| Compound | Space group | Theory | Average volume per atom [Å³/atom] | experiment |
|---|---|---|---|---|
| monoclinic Sn2TiZr2Se10 | C2/m | r2SCAN+D3(BJ) | 25.3 | - |
| CsRbNa2SeS | Imm2 | hybrid DFT (HSE06) | 31.0 | - |
| tetragonal ZnHf4Mg | P4/mmm | MACE-MPA-0 (machine-learned potential) | 21.3 | - |
| VW3Cr4 | P4/mmm | DFT-PBEsol | 13.1 | - |
| orthorhombic AlZr3C | Cmcm | DFT-PBEsol | 17.7 | - |
| orthorhombic ZnZr3N | Cmcm | CHGNet 0.3.0 (machine-learned potential) | 17.6 | - |
| MnFe2Co8Ni | Cmm2 | MACE-MPA-0 (machine-learned potential) | 11.3 | - |
| tetragonal In5Y4Ba | P4/mmm | DFT-PBEsol | 27.4 | - |
| cubic AlCuPt | F-43m | PET-OMat-S (machine-learned potential) | 16.8 | - |
| monoclinic Zn3CdSeTe3 | Cm | DFT-PBEsol | 28.0 | - |
| tetragonal CaSr2BaSb2O | I4mm | MACE-MPA-0 (machine-learned potential) | 31.4 | - |
| lacunar spinel V4GeSe8 | - | PET-OMat-S (machine-learned potential) | 20.7 | - |
| WMnRh6 | P4/mmm | DFT-PBEsol | 13.6 | - |
| SiBiTe3 | P-31m | MACE-MPA-0+D3(BJ) (machine-learned potential) | 31.9 | - |
| orthorhombic MoKCsOF5 | Imm2 | DFT-PBEsol | 19.5 | - |
| tetragonal Ni2HfSi2 | P4/nmm | PET-OMat-S (machine-learned potential) | 13.5 | - |
| In2Al3As4Sb | Imm2 | PET-OMat-S+D3(BJ) (machine-learned potential) | 26.2 | - |
| tetragonal Ni8RhIrW2 | P-4m2 | DFT-PBEsol | 11.5 | - |
| orthorhombic Hf2Co4Si3Ge | Amm2 | N12 | 13.2 | - |
| monoclinic VGaO4 | C2/m | hybrid DFT (HSE06) | 11.3 | - |
| Fe2Ge8As3P5 | P1 | PET-OMat-S (machine-learned potential) | 18.6 | - |
| Nb3MoRu2 | P4/mmm | DFT (r2SCAN) | 16.1 | - |
| SrCO3 | P21/m | r2SCAN-L | 13.3 | SrCO3 (Pnma): volume 12.76 Å³/atom (diffraction) |
| rhombohedral Mo6V | R-3m | r2SCAN+rVV10 | 15.2 | - |